Calculated properties

formula; symmetry; system; method; remark; result; experimental value
MnFeAs; P-62m; double counting: fixed, bands: r2scan, kelvin: 300; r2SCAN+DMFT at 300 K with a fixed double counting, paramagnetic; -; "band gap of the paramagnetic state from DMFT 0.0 eV; largest long-lived local moment along one axis in paramagnetic DMFT 3.41 μB; maximum DMFT instantaneous local moment √⟨m_z²⟩ 3.60 μB"; -
Mn3Co8Si5; Pm-3m; j: 0.0, double counting: fixed, bands: pbesol, kelvin: 600; PBEsol+DMFT at 600 K with J = 0 eV and a fixed double counting, paramagnetic; -; "band gap of the paramagnetic state from DMFT 0.0 eV; effective mass enhancement from dynamical mean-field theory 1.60; DMFT Sommerfeld coefficient per mole of formula units 173.4 mJ/(mol K²); largest long-lived local moment along one axis in paramagnetic DMFT 0.53 μB; maximum DMFT instantaneous local moment √⟨m_z²⟩ 1.61 μB"; -
Ti3MoC4; R-3m; -; r2SCAN+DMFT at 600 K with a fixed double counting, paramagnetic; -; "band gap of the paramagnetic state from DMFT 0.0 eV; effective mass enhancement from dynamical mean-field theory 1.07; DMFT Sommerfeld coefficient per mole of formula units 4.6 mJ/(mol K²); maximum DMFT instantaneous local moment √⟨m_z²⟩ 1.71 μB; largest long-lived local moment along one axis in paramagnetic DMFT 0.07 μB"; -
MnCoCuGe2; Pmma; double counting: fixed, bands: pbesol, kelvin: 600; PBEsol+DMFT at 600 K with a fixed double counting, paramagnetic; -; "band gap of the paramagnetic state from DMFT 0.0 eV; effective mass enhancement from dynamical mean-field theory 2.12; DMFT Sommerfeld coefficient per mole of formula units 19.1 mJ/(mol K²); largest long-lived local moment along one axis in paramagnetic DMFT 1.21 μB; maximum DMFT instantaneous local moment √⟨m_z²⟩ 2.274 μB"; -
Ti4SiC2; P63/mmc; double counting: fixed, bands: r2scan, kelvin: 600; r2SCAN+DMFT at 600 K with a fixed double counting, paramagnetic; -; "band gap of the paramagnetic state from DMFT 0.0 eV; effective mass enhancement from dynamical mean-field theory 1.13; long-time local moment from DMFT 0.11 μB; instantaneous local moment (DFT+DMFT) 1.556 μB"; -
YNi5Ga7; Imm2; -; r2SCAN+DMFT at 600 K with a fixed double counting, paramagnetic; -; "band gap of the paramagnetic state from DMFT 0.0 eV; effective mass enhancement from dynamical mean-field theory 1.30; DMFT Sommerfeld coefficient per mole of formula units 15.4 mJ/(mol K²); maximum DMFT instantaneous local moment √⟨m_z²⟩ 1.00 μB; largest long-lived local moment along one axis in paramagnetic DMFT 0.10 μB"; -
Fe3PbGe2; Cmmm; double counting: fixed, kelvin: 600; r2SCAN+DMFT at 600 K with a fixed double counting, paramagnetic; -; "band gap of the paramagnetic state from DMFT 0.0 eV; largest long-lived local moment along one axis in paramagnetic DMFT 1.33 μB; maximum DMFT instantaneous local moment √⟨m_z²⟩ 2.10 μB"; -
Ti2IrAl3; P63/mmc; -; PBEsol+DMFT at 600 K with a fixed double counting, paramagnetic; -; "band gap of the paramagnetic state from DMFT 0.0 eV; effective mass enhancement from dynamical mean-field theory 1.31; DMFT Sommerfeld coefficient per mole of formula units 28.4 mJ/(mol K²); instantaneous local moment (DFT+DMFT) 1.669 μB; long-time local moment from DMFT 0.43 μB"; -
ScMn2B; Cmcm; double counting: fixed, bands: pbesol, kelvin: 600; PBEsol+DMFT at 600 K with a fixed double counting, paramagnetic; -; "band gap of the paramagnetic state from DMFT 0.0 eV; effective mass enhancement from dynamical mean-field theory 2.70; DMFT Sommerfeld coefficient per mole of formula units 32.7 mJ/(mol K²); largest long-lived local moment along one axis in paramagnetic DMFT 1.40 μB; maximum DMFT instantaneous local moment √⟨m_z²⟩ 2.46 μB"; -
Ti3C; Immm; -; r2SCAN+DMFT at 600 K with a fixed double counting, paramagnetic; -; "band gap of the paramagnetic state from DMFT 0.0 eV; effective mass enhancement from dynamical mean-field theory 1.16; DMFT Sommerfeld coefficient per mole of formula units 9.6 mJ/(mol K²); maximum DMFT instantaneous local moment √⟨m_z²⟩ 1.58 μB; largest long-lived local moment along one axis in paramagnetic DMFT 0.11 μB"; -
Fe5Co4; I4/mmm; -; PBEsol+DMFT at 600 K with a fixed double counting, paramagnetic; -; "band gap of the paramagnetic state from DMFT 0.0 eV; maximum DMFT instantaneous local moment √⟨m_z²⟩ 2.61 μB; largest long-lived local moment along one axis in paramagnetic DMFT 2.28 μB"; -
α-Co3Sn2; -; -; r2SCAN+DMFT at 600 K with a fixed double counting, paramagnetic; -; "band gap of the paramagnetic state from DMFT 0.0 eV; long-time local moment from DMFT 0.44 μB"; -
FeCo8; I4/mmm; double counting: fixed, bands: pbesol, kelvin: 600; PBEsol+DMFT at 600 K with a fixed double counting, paramagnetic; -; "band gap of the paramagnetic state from DMFT 0.0 eV; largest long-lived local moment along one axis in paramagnetic DMFT 2.32 μB; maximum DMFT instantaneous local moment √⟨m_z²⟩ 2.64 μB"; -
Fe7Co; Im-3m; double counting: fixed, bands: r2scan, kelvin: 600; r2SCAN+DMFT at 600 K with a fixed double counting, paramagnetic; -; "band gap of the paramagnetic state from DMFT 0.0 eV; largest long-lived local moment along one axis in paramagnetic DMFT 1.95 μB; maximum DMFT instantaneous local moment √⟨m_z²⟩ 2.42 μB"; -
L10 NiZn; -; double counting: fixed, bands: pbesol, kelvin: 600; PBEsol+DMFT at 600 K with a fixed double counting, paramagnetic; -; "band gap of the paramagnetic state from DMFT 0.0 eV; effective mass enhancement from dynamical mean-field theory 1.26; DMFT Sommerfeld coefficient per mole of formula units 1.6 mJ/(mol K²); largest long-lived local moment along one axis in paramagnetic DMFT 0.04 μB; maximum DMFT instantaneous local moment √⟨m_z²⟩ 0.91 μB"; -
Fe5CoGa2; P-4m2; double counting: fixed, bands: pbesol, kelvin: 600; PBEsol+DMFT at 600 K with a fixed double counting, paramagnetic; -; "band gap of the paramagnetic state from DMFT 0.0 eV; largest long-lived local moment along one axis in paramagnetic DMFT 2.33 μB; maximum DMFT instantaneous local moment √⟨m_z²⟩ 2.62 μB"; -
YFe4B; P6/mmm; double counting: fixed, bands: r2scan, kelvin: 600; r2SCAN+DMFT at 600 K with a fixed double counting, paramagnetic; -; "band gap of the paramagnetic state from DMFT 0.0 eV; largest long-lived local moment along one axis in paramagnetic DMFT 1.60 μB; maximum DMFT instantaneous local moment √⟨m_z²⟩ 2.25 μB"; -
Cu3Mn3S8; R-3m; -; PBEsol+DMFT at 600 K with a fixed double counting, paramagnetic; -; band gap of the paramagnetic state from DMFT 0.0 eV; -
MnFe2Al3; P4/mmm; double counting: fixed, bands: r2scan, kelvin: 600; r2SCAN+DMFT at 600 K with a fixed double counting, paramagnetic; -; "band gap of the paramagnetic state from DMFT 0.0 eV; maximum DMFT instantaneous local moment √⟨m_z²⟩ 2.57 μB"; -
Fe11Si5; Pm-3m; -; PBEsol+DMFT at 600 K with a fixed double counting, paramagnetic; -; "band gap of the paramagnetic state from DMFT 0.0 eV; maximum DMFT instantaneous local moment √⟨m_z²⟩ 2.63 μB; largest long-lived local moment along one axis in paramagnetic DMFT 2.37 μB"; -
Ba4Ir2O9; P-3m1; double counting: fixed, bands: pbesol, kelvin: 600; PBEsol+DMFT at 600 K with a fixed double counting, paramagnetic; -; "band gap of the paramagnetic state from DMFT 0.0 eV; effective mass enhancement from dynamical mean-field theory 2.09; DMFT Sommerfeld coefficient per mole of formula units 114.1 mJ/(mol K²); largest long-lived local moment along one axis in paramagnetic DMFT 1.02 μB; maximum DMFT instantaneous local moment √⟨m_z²⟩ 1.718 μB"; -
YNi2P2; I4/mmm; -; PBEsol+DMFT at 600 K with a fixed double counting, paramagnetic; -; "band gap of the paramagnetic state from DMFT 0.0 eV; effective mass enhancement from dynamical mean-field theory 1.17; DMFT Sommerfeld coefficient per mole of formula units 4.5 mJ/(mol K²); maximum DMFT instantaneous local moment √⟨m_z²⟩ 0.97 μB; largest long-lived local moment along one axis in paramagnetic DMFT 0.00 μB"; -
antiperovskite Fe4N; -; -; PBEsol+DMFT at 600 K with a fixed double counting, paramagnetic; -; "band gap of the paramagnetic state from DMFT 0.0 eV; maximum DMFT instantaneous local moment √⟨m_z²⟩ 2.90 μB; largest long-lived local moment along one axis in paramagnetic DMFT 2.72 μB"; -
Fe7Al; Fm-3m; -; r2SCAN+DMFT at 600 K with a fixed double counting, paramagnetic; -; "band gap of the paramagnetic state from DMFT 0.0 eV; maximum DMFT instantaneous local moment √⟨m_z²⟩ 2.19 μB; largest long-lived local moment along one axis in paramagnetic DMFT 1.40 μB"; -
Ti2CuSb3; P-4m2; double counting: fixed, bands: pbesol, kelvin: 600; PBEsol+DMFT at 600 K with no U on the anions and a fixed double counting, paramagnetic; -; "band gap of the paramagnetic state from DMFT 0.0 eV; effective mass enhancement from dynamical mean-field theory 1.23; DMFT Sommerfeld coefficient per mole of formula units 15.9 mJ/(mol K²); largest long-lived local moment along one axis in paramagnetic DMFT 0.26 μB; maximum DMFT instantaneous local moment √⟨m_z²⟩ 1.68 μB"; -
DyTi2Ir2; I4/mmm; -; r2SCAN+DMFT at 600 K with a fixed double counting, paramagnetic; "4f levels left out; 4f moments left out"; "band gap of the paramagnetic state from DMFT 0.0 eV; effective mass enhancement from dynamical mean-field theory 1.08; DMFT Sommerfeld coefficient per mole of formula units 12.1 mJ/(mol K²); instantaneous local moment (DFT+DMFT) 1.556 μB; long-time local moment from DMFT 0.12 μB"; -
Fe3Pt2; I4/mmm; -; r2SCAN+DMFT at 600 K with a fixed double counting, paramagnetic; -; "band gap of the paramagnetic state from DMFT 0.0 eV; maximum DMFT instantaneous local moment √⟨m_z²⟩ 2.79 μB; largest long-lived local moment along one axis in paramagnetic DMFT 2.55 μB"; -
Fe3Co4Ga; P4/mmm; -; r2SCAN+DMFT at 600 K with a fixed double counting, paramagnetic; -; "band gap of the paramagnetic state from DMFT 0.0 eV; maximum DMFT instantaneous local moment √⟨m_z²⟩ 2.72 μB; largest long-lived local moment along one axis in paramagnetic DMFT 2.48 μB"; -
Cr3AlC2 MAX phase; P63/mmc; double counting: fixed, bands: pbesol, kelvin: 600; PBEsol+DMFT at 600 K with a fixed double counting, paramagnetic; -; "band gap of the paramagnetic state from DMFT 0.0 eV; effective mass enhancement from dynamical mean-field theory 1.56; DMFT Sommerfeld coefficient per mole of formula units 23.1 mJ/(mol K²); largest long-lived local moment along one axis in paramagnetic DMFT 0.56 μB; maximum DMFT instantaneous local moment √⟨m_z²⟩ 1.986 μB"; -
Ti6ON; P-31c; -; PBEsol+DMFT at 600 K with a fixed double counting, paramagnetic; -; "band gap of the paramagnetic state from DMFT 0.0 eV; effective mass enhancement from dynamical mean-field theory 1.19; DMFT Sommerfeld coefficient per mole of formula units 11.9 mJ/(mol K²); instantaneous local moment (DFT+DMFT) 1.594 μB; long-time local moment from DMFT 0.08 μB"; -
Ni5Pd2; Ibam; -; PBEsol+DMFT at 600 K with a fixed double counting, paramagnetic; -; "band gap of the paramagnetic state from DMFT 0.0 eV; effective mass enhancement from dynamical mean-field theory 2.40; DMFT Sommerfeld coefficient per mole of formula units 177.7 mJ/(mol K²); maximum DMFT instantaneous local moment √⟨m_z²⟩ 1.05 μB; largest long-lived local moment along one axis in paramagnetic DMFT 0.45 μB"; -
Heusler Co2MnGa; Fm-3m; u: 3.0, double counting: fixed, bands: r2scan, kelvin: 600; r2SCAN+DMFT at 600 K with U = 3 eV and a fixed double counting, paramagnetic; -; band gap of the paramagnetic state from DMFT 0.0 eV; Co2MnGa (Fm-3m): band gap = 0 eV (a metal, no gap)